Calculated properties

Calculations on ThTcRuP2 in I-4m2 with r2SCAN meta-GGA yield a volume per atom of 16.9 A^3/atom.
Calculations on CuTe2I in P21/c with r²SCAN+rVV10 yield a volume per atom of 31.4 A^3/atom. Experiment gives it a volume of 30.99 Å³/atom (diffraction).
Calculations on SrPtGe3 in I4mm with r²SCAN+rVV10 yield a volume per atom of 20.3 A^3/atom.
With DFT (PBE), we obtain for B2 RhSc in Pm-3m a volume per atom of 16.8 A^3/atom. Experiment gives it a volume of 16.45 Å³/atom (diffraction).
With r²SCAN+rVV10, we obtain for TlCuBeSe2 in Cccm a volume per atom of 20.4 A^3/atom.
Calculations on Sn2PtLi in Fm-3m with r2SCAN meta-GGA yield a volume per atom of 18.9 A^3/atom.
With r2SCAN meta-GGA, we obtain for Zn25TlPS25 in R3 a volume per atom of 19.9 A^3/atom.
Calculations on Ni2Cu3Al6 in P-3m1 with r2SCAN meta-GGA yield a volume per atom of 13.2 A^3/atom.
Calculations on Co2NiAl3 in P-3m1 with r2SCAN meta-GGA yield a volume per atom of 11.6 A^3/atom.
With r2SCAN meta-GGA, we obtain for ordered K0.5Na1.5O in C2/m a volume per atom of 16.9 A^3/atom.
With r2SCAN meta-GGA, we obtain for Ba2Ge in Pnma a volume per atom of 39.0 A^3/atom. In experiments on Ba2Ge (Pnma), the volume is 38.42 Å³/atom (diffraction).
Calculations on B2 AlOs with r2SCAN meta-GGA yield a volume per atom of 13.5 A^3/atom.
Calculations on Ra2Ba6Pt3P3 in R3 with r2SCAN meta-GGA yield a volume per atom of 33.5 A^3/atom.
Calculations on ThPbI6 in Amm2 with r²SCAN+rVV10 yield a volume per atom of 38.4 A^3/atom.
With r²SCAN+D4, we obtain for SiS2O8 in R-3c a volume per atom of 11.3 A^3/atom.
Calculations on Ir2ZnSe4 in C2/m with r2SCAN meta-GGA yield a volume per atom of 19.6 A^3/atom.
With r2SCAN meta-GGA, we obtain for Al3BO6 in P-1 a volume per atom of 8.2 A^3/atom.
With r²SCAN+rVV10, we obtain for PtKGe3 in I4mm a volume per atom of 20.6 A^3/atom.
Calculations on CaCs2Br6 in P2/m with r²SCAN+rVV10 yield a volume per atom of 40.1 A^3/atom.
Calculations on Sr2MgZnF8 in Cm with r²SCAN+rVV10 yield a volume per atom of 13.3 A^3/atom.
Calculations on Th2BaN3 in P-3m1 with r2SCAN meta-GGA yield a volume per atom of 19.1 A^3/atom.
Calculations on Ir3Mg in I4/mmm with r2SCAN meta-GGA yield a volume per atom of 14.4 A^3/atom.
With r²SCAN+rVV10, we obtain for CsAu4InS4 in P42/nmc a volume per atom of 28.9 A^3/atom.
Calculations on Al4UTh2 in Immm with r2SCAN meta-GGA yield a volume per atom of 25.2 A^3/atom.
Calculations on RbMgCl3 in Pm-3m with r2SCAN meta-GGA yield a volume per atom of 25.1 A^3/atom. When RbMgCl3 (P63/mmc) is measured, the volume is 25.54 Å³/atom (diffraction).
Calculations on Rh3DyB2 in P6/mmm with r2SCAN meta-GGA yield a volume per atom of 13.1 A^3/atom.
With HSE06+D3, we obtain for titanium dichloride in R-3m a volume per atom of 19.0 A^3/atom.
With r2SCAN meta-GGA, we obtain for Pd8Ra3 in R3m a volume per atom of 23.2 A^3/atom.
With DFT (PBE), we obtain for CrB-type CoTh a volume per atom of 20.7 A^3/atom. When CoTh (Cmcm) is measured, the volume is 21.16 Å³/atom (diffraction).
With r²SCAN+rVV10, we obtain for BeCu2I4 in I4_1/a a volume per atom of 32.3 A^3/atom.
Calculations on La2CaS3F2 in I4/mmm with r2SCAN meta-GGA yield a volume per atom of 20.5 A^3/atom.
Calculations on rhombohedral CuI in R-3m with HSE06+D3 yield a volume per atom of 25.1 A^3/atom. Experimentally, CuI (F-43m) has a volume of 29.08 Å³/atom (diffraction).